At the WC level, Fe$_{13}$Ga$_3$ [Amm2] shows a net moment of 1.85 μB/atom.
According to r2SCAN, B$_6$Bi [R$\bar{3}$m] has a volume of 10.8 Å³/atom.
According to PBEsol, MnFe$_2$PtNi$_2$ [P4mm] (ε$_{biax}$ = +2% in the (001) plane, all other strains zero) (remark: doubtful) has a mean distance to the nearest neighbour of 2.535 Å, a shortest distance from Pt to its first shell of neighbours of 2.667 Å and a longest distance from Pt to its first shell of neighbours of 2.713 Å.
At the r2SCAN level, TiSn$_3$S$_6$Se$_2$ [C2] (under biaxial strain of -0.8% in the (100) plane) shows a lattice constant a of 12.65 Å, a lattice constant b of 7.335 Å, a lattice constant c of 7.332 Å, a density of 4.429 g/cm³, a mean distance to the nearest neighbour of 2.516 Å and a shortest distance from S to its first shell of neighbours of 2.384 Å.
According to r2SCAN+rVV10, Mo$_2$SSe$_2$Te [P3m1] has a lattice constant a of 3.329 Å, a lattice constant c of 13.18 Å, a density of 6.688 g/cm³, a mean distance to the nearest neighbour of 2.527 Å, a shortest distance from Se to its first shell of neighbours of 2.524 Å and a longest distance from Se to its first shell of neighbours of 2.545 Å.
At the PBEsol level, RbInAsH [P63mc] shows an energy of formation of -0.33 eV/atom.
According to r2SCAN, Hf2AlC MAX phase [P63/mmc] has an elastic constant C33 of 276.4 GPa, an elastic constant C44 of 112.0 GPa, a Poisson's ratio (Hill average) of 0.185, a longitudinal speed of sound in a polycrystal of 5.475 km/s, a transverse speed of sound in a polycrystal of 3.402 km/s and an elastic Debye temperature of 438.1 K.
At the r2SCAN+D3(BJ) level, SrB$_2$PbO$_6$ [R$\bar{3}$] shows a mean electron mass of 0.84 m_e.
According to HSE06, K2NiF4-type barium orthostannate (at p = 3 GPa) has a volume of 15.9 Å³/atom. Experimentally, Ba2SnO4 (I4/mmm) at ambient pressure has a volume of 16.17 Å³/atom (diffraction).
According to vdW-DF3-opt1, Sr$_2$IrPt [R3m] (in the Sr$_2$IrNi lattice) has a density of states within about 0.2 eV of the Fermi level of 1.023 states/eV per atom and a mean Fermi velocity of 3.254 10⁵ m/s.
At the r2SCAN+rVV10 level, C$_4$H$_5$BrClN$_3$ [P$\bar{1}$] (remark: doubtful) shows a hole mass (harmonic mean over directions) of 1.566 m_e.
At the PBEsol level, KZnSbBr$_2$Cl$_4$ [C2] shows a transverse speed of sound in a polycrystal of 1.290 km/s and an elastic Debye temperature of 138.5 K.
At the sX-LDA level, carbon dioxide (CO$_2$) [P4$_2$/mnm] (at p = 1.5 GPa) shows a mean electron mass of 0.66 m_e.
According to PBEsol, Cu2HgGeSeS2Te [Cm] has a density of states within about 0.2 eV of the Fermi level of 0.063 states/eV per atom, a shear modulus (Hill average) of 23.90 GPa, a Young's modulus (Hill average) of 64.08 GPa, a Poisson's ratio (Hill average) of 0.341, a longitudinal speed of sound in a polycrystal of 3.974 km/s and a transverse speed of sound in a polycrystal of 1.954 km/s.
At the LAK level, KLaNb$_2$O$_6$ [I$\bar{4}$2m] shows a volume of 13.4 Å³/atom.
At the PET-OMAD-S (machine-learned potential) level, Sc$_2$NbSb [Ama2] shows a lowest optical phonon at the zone centre (negative if imaginary) of 56.53 cm⁻¹.
According to rev-vdW-DF2, WMo$_2$Se$_6$ [P$\bar{6}$m2] (ε$_{biax}$ = +3% in the (0001) plane, all other strains zero) has a hole mass (harmonic mean over directions) of 0.954 m_e, an energy relative to the unstrained cell of 23.38 meV/atom and a mean in-plane stress, positive in tension of 5.683 GPa.
According to mTASK, B$_7$As$_3$Sb$_4$ [R3] (under biaxial strain of -2.4% in the (0001) plane) has a computed smallest direct gap of 2.279 eV.
According to LDA, C$_3$F$_3$BrN$_2$S$_3$ [P2$_1$/m] (remark: doubtful) has a hole mass (harmonic mean over directions) of 2.570 m_e.
According to PET-OMat-S (machine-learned potential), MgLa$_2$TaO$_6$ [R$\bar{3}$] has a bulk modulus of 150 GPa.
According to OFR2, FeIr$_4$Si$_2$ [R$\bar{3}$m] has a net moment of 0.57 μB/atom.
According to HSE06, NbWAl$_6$ [Cmmm] has a density of states within about 0.4 eV of the Fermi level of 0.273 states/eV per atom.
At the rVV10 level, C$_4$H$_5$N$_3$O$_5$ [P$\bar{1}$] shows a volume of 9.5 Å³/atom. When it is measured, the volume is 9.84 Å³/atom (170 K, diffraction).
At the PBEsol level, Fe$_2$Pt$_4$SeS$_3$ [Cm] shows a volume of 14.4 Å³/atom.